DFT results

HSE06 run on zinc-blende BSb, on the r2SCAN structure finished: calculated VBM–CBM gap = 1.24 eV
r2SCANh run on rhombohedral Bi₂Te₃ finished: K_0 = 20 GPa [experiment: bulk modulus 28.1 GPa (powder, equation-of-state fit below 3.2 GPa)]
revTPSS run on B20 PtAl (P2₁3) finished: volume = 14.4 Å3/atom
HSE06+D3 run on B2 IrAl finished: heat of formation = -1.22 eV per atom [experiment: formation enthalpy -185.5 kJ/mol (powder, direct synthesis calorimetry)]
PET-MAD (a learned potential that was trained on r2SCAN), at its own relaxed structure and not DFT's run on Hf₂Au (I4/mmm) finished: heat of formation = -0.45 eV per atom
PBE0 run on Cs₂ZnGe₃Se₈ (P2₁2₁2₁) finished: volume = 33.3 Å3/atom [experiment: volume 30.14 Å³/atom (293 K, diffraction)]
HSEsol run on (NH₄)₆Sb₄(SO₄)₃F₁₂ (P3) finished: volume = 10.3 Å3/atom
PBEsol run on Y2C electride (R-3m) finished: heat of formation = -0.33 eV per atom
PBE0 run on Pr₂Te₄O₁₁ (C2/c) (remark: 4f levels left out) finished: calculated E_g (direct) = 5.66 eV
r2SCAN+rVV10 run on Mn3O4 (I41/amd) finished: K_0 = 149 GPa [experiment: bulk modulus 137.4 GPa]
vdW-DF2 run on β-AgI (P6₃mc) finished: isotropic modulus of rigidity = 3.91 GPa, effective isotropic Young modulus Y = 11.1 GPa, polycrystalline Poisson's ratio ν = 0.415, c11 = 26.7 GPa, c12 = 19.6 GPa, c13 = 17.7 GPa [experiment: shear modulus 4.4 GPa (β), Young's modulus 12 GPa (β), Poisson's ratio 0.413 (wurtzite, 298 K, Hill average of measured single-crystal constants, ultrasonic pulse), C11 29.3 GPa (β, single crystal, 298 K, constant electric field), C12 21.3 GPa (wurtzite, 298 K), C13 19.6 GPa (β, single crystal, 298 K, constant electric field)]
r2SCAN-L run on zinc-blende ZnS (F-43m) finished: heat of formation = -0.94 eV per atom [experiment: formation enthalpy -206.1 kJ/mol]
SCAN run on AgBiP₂S₆ (P-1) finished: calculated E_g (direct) = 1.50 eV [experiment: band gap 1.7 eV (powder, 295 K, diffuse reflectance)]
BLYP run on NbCo₃ (P6₃mc) finished: volume = 12.9 Å3/atom
LDA run on Heusler Rh2CuSn (Fm-3m) finished: volume = 14.0 Å3/atom [experiment: volume 14.51 Å³/atom (diffraction)]
vdW-DF2 run on CaB₆ (Pm-3m) finished: heat of formation = -0.48 eV per atom [experiment: formation enthalpy -28.6 kcal/mol (298 K)]
BEEF-vdW, with its ensemble's spread run on Ni3S2 (R32) finished: heat of formation = -0.32 eV per atom [experiment: formation enthalpy -216 kJ/mol (298 K)]
r2SCAN run on KAg₂SbS₄ (I-42m) finished: heat of formation = -0.49 eV per atom
rev-vdW-DF2 run on half-Heusler HfNiSn (F-43m) finished: heat of formation = -0.65 eV per atom
HSE06 run on half-Heusler MnNiSb (F-43m) finished: spin magnetic moment μ_S on the manganese atom = 4.16 μ_B, spin magnetic moment μ_S on the nickel atom = 0.08 μ_B [experiment: ordered moment 3.85 μB (half-Heusler, for Mn, spin moment only, XMCD sum rules), ordered moment 0.19 μB (for Ni, 15 K, polarized neutron scattering)]
OFR2 run on B2 CoAl (Pm-3m) finished: heat of formation = -0.59 eV per atom [experiment: formation enthalpy -26.4 kcal/mol (298 K)]
revPBE+D3 run on Na2W2O7 (Cmce) (remark: D3 may have made this false; of the electrons alone, at long wavelengths) finished: refractive index = 1.79, Δn = 0.227
BLYP run on ZnO finished: K_0 = 120 GPa [experiment: bulk modulus 139 GPa (wurtzite)]
r2SCAN run on Li₂ZnGe (F-43m) finished: a = 6.099 Å [experiment: a = 6.114 Å (cubic, single crystal, 173 K, single-crystal X-ray diffraction)]
r2SCANh run on CePO₄ (P2₁/c) finished: volume = 12.5 Å3/atom [experiment: volume 12.45 Å³/atom (diffraction)]
PBEsol-1/2 run on KBaB₅O₉ (P2₁/c), on the r2SCAN structure finished: calculated VBM–CBM gap = 8.03 eV
optB86b-vdW run on cubic Laves phase HfMo₂ finished: volume = 17.7 Å3/atom [experiment: volume 17.93 Å³/atom (diffraction)]
DD-RSH-CAM with spin-orbit coupling run on CsGeB₃O₇ (Pna2₁), on the r2SCAN structure finished: calculated E_g (direct) = 9.65 eV [experiment: band gap 5.76 eV]
r2SCAN0 run on Rb₃Ti₃O(PO₄)₃(P₂O₇) (Pca2₁) finished: heat of formation = -2.83 eV per atom
optB86b-vdW run on hcp Dy finished: compressional wave velocity v_p = 2.94 km s⁻¹, speed of sound (shear) = 1.70 km s⁻¹, Debye characteristic temperature = 180 K [experiment: longitudinal speed of sound 2.96 km/s (298 K), transverse speed of sound 1720 m/s, Debye temperature 183 K (0 K, from elastic constants)]
r2SCAN+rVV10 run on C14 CaMg₂ finished: a = 6.218 Å, c-axis length = 10.060 Å [experiment: a = 6.22, c = 10.1 Å (MgZn2 type (C14))]
r2SCAN+rVV10 with independent particles and G0W0's gap run on CsCl-type TlCl, on the r2SCAN+rVV10 structure finished: optical permittivity ε_opt = 4.74 [experiment: electronic permittivity 5 (low temperature)]